DFT results

compound  space group  case  functional  remark  result  measured
zirconium titanium oxide ZrTiO4  I-4m2, no. 119  (001) in-plane biaxial strain of +1.5%  PBE  -  lowest ω_opt(Γ) (< 0 if imaginary) -217.9 cm^-1; average high-frequency dielectric constant 5.628  -
Li2P2Te3S3  Cm  -  PBE  -  density ρ 3.138 g/cc; mean nearest-neighbour distance 2.355 Å; unit-cell parameter a 10.37 Å; unit cell dimension b 9.232 Å; unit-cell parameter c 7.355 Å; angle between the a and c axes of the conventional cell 123.5 °  -
CoNi3  R-3m  -  r2SCAN  -  magnetic moment per atom 0.98 μB per atom  CoNi3 (alloy, Fm-3m): saturation moment per atom = 0.9625 μB (magnetic induction)
CuCl2  P4/mmm  -  GFN1-xTB (tight binding)  -  C44 -2.91 GPa  -
cadmium mercury selenide CdHgSe2  P-4m2, no. 115  ε_biax = +1% in the (001) plane, all other strains zero  SevenNet-l3i5+D3(BJ) (machine-learned potential)  without LO-TO splitting  highest-frequency Γ mode without LO–TO splitting 177 cm^-1  -
Sb  P63/mmc, no. 194  -  PBE  doubtful: it includes the strain energy of another functional's geometry  energy relative to the Pm-3m phase 87.26 meV atom⁻¹  -
zinc indium aluminum oxide Zn3InAlO6  R3m, no. 160  (0001) in-plane biaxial strain of -1%  PBEsol  -  calculated energy band gap 1.27 eV  -
TiNiCoAl intermetallic  P4mm, no. 99  at the lattice parameters of TiRhCoAl  PBE  doubtful  free-carrier plasma energy in the c direction 3.338 eV  -
MgGeN2  P3m1, no. 156  +4.5% [1-100]/[0001] shear strain  PET-MAD-S 1.6+D3(BJ) (machine-learned potential)  without LO-TO splitting  highest-frequency Γ mode without LO–TO splitting 857 cm^-1  -
15R-ZnS  R3m, no. 160  (0001) in-plane biaxial strain of -2%  PBE  -  directionally averaged hole effective mass (harmonic mean) 0.426 m₀; strain energy per atom 8.030 meV atom⁻¹; ⟨σ_∥⟩ (tension positive) -3.093 GPa  unstrained ZnS (phase not stated): hole mass = 0.57 m_e (average weighted mass)
cadmium zinc mercury telluride Cd4ZnHgTe6  Pm, no. 6  +1.5% uniaxial strain parallel to [010]  r2SCAN+D3(BJ)  -  m_e* 0.07 m₀  -
zirconium aluminum carbide Zr4AlC3  P63/mmc, no. 194  -  MACE-MPA-0 (machine-learned potential)  -  volume 15.3 Å³/atom  -
body-centered tetragonal In  -  pressure: 2 GPa  PBE+D4  -  volume 25.0 Å³/atom  In (I4/mmm) at ambient pressure: volume = 26.14 Å³/atom (diffraction)
PdFe2 intermetallic  P-3m1, no. 164  -  PET-OMat-S (machine-learned potential)  -  volume 13.3 Å³/atom  -
wurtzite InAs  P63mc  +2% uniaxial strain along [1-100]  PBE  without LO-TO splitting  highest-frequency Γ mode without LO–TO splitting 198 cm^-1  InAs (P63mc): highest zone-centre phonon = 217.2 cm⁻¹ (nanostructure, 78 K, Raman scattering)
TiTaNb2Co4  Amm2  +1.6% uniaxial strain along [001]  PBEsol  -  d_max from Ti to its first coordination shell 2.866 Å; mean strain normal to the load axis -0.598 %  -